Computed values

Task: estimate the PBEsol+SOC result for PdCo$_3$Mn$_4$ [No. 123].
Answer: theoretical energy gap 0.0 eV

Task: estimate the DFT-HSE06 result for CrW$_2$Te$_4$Se$_2$ [No. 156].
Answer: theoretical energy gap 0.0 eV

Q: What does HSE06+D3 give for C3H3BrO2 [Cmc21] (at 2 GPa)?
A: The theoretical energy gap is 4.0 eV.

Task: estimate the DFT-r2SCAN result for MnLi$_2$GeSe$_4$ [No. 121].
Answer: theoretical energy gap 1.4 eV

Q: What does DFT-r2SCAN give for SrAg2GeO4 [I222] (remark: doubtful: the gap is so narrow that the bands may be crossed or inverted)?
A: The theoretical energy gap is 0.1 eV.

Task: estimate the r2SCAN+rVV10 result for CoGe$_2$F$_6$ [No. 2] (cell parameters taken from CrGe$_2$F$_6$).
Answer: theoretical energy gap 2.0 eV

Q: What does DFT-r2SCAN give for Pb$_2$Ta [No. 70] (+3% axial strain along [010] at fixed cross-section)?
A: The theoretical energy gap is 0.0 eV.

Task: estimate the DFT-HSE06 result for Y2Cu4As5 [I4/mmm] (+1.6% uniaxial strain along [110], other dimensions held).
Answer: theoretical energy gap 0.0 eV

Task: estimate the DFT-r2SCAN result for Pd$_8$Mo [No. 139] (biaxially strained by +1.5% in the (001) plane, cell otherwise fixed).
Answer: theoretical energy gap 0.0 eV

Q: What does MN15 give for orthorhombic magnesium silicon nitride?
A: The theoretical energy gap is 7.3 eV.
Measurements on MgSiN2 (Pna21) find a band gap of 5.6 eV (wurtzite-type superstructure, orthorhombic, powder, X-ray absorption and emission spectroscopy).

Q: What does mBEEF give for B$_3$Al$_5$Sb$_7$As [No. 160] (remark: doubtful: so small a gap may close between the k-points)?
A: The theoretical energy gap is 0.0 eV.

Q: What does DFT-HSE06 give for RhIrSi$_2$ [No. 11] ((010) plane strained biaxially by +1%)?
A: The theoretical energy gap is 0.0 eV.

Q: What does DFT-PBEsol give for VNi [Pm-3m]?
A: The theoretical energy gap is 0.0 eV.

Task: estimate the DFT-PBEsol result for Sn$_4$Ge$_2$S$_3$Te$_3$ [No. 6].
Answer: theoretical energy gap 0.0 eV

Task: estimate the DFT-HSE06 result for LiAlSe2 [I-42d].
Answer: theoretical energy gap 3.9 eV
Experimentally, LiAlSe2 (Pna21) has a band gap of 3.6 eV (powder, optical band gap).

Task: estimate the HSEsol result for Au$_8$TaZr [No. 83].
Answer: theoretical energy gap 0.0 eV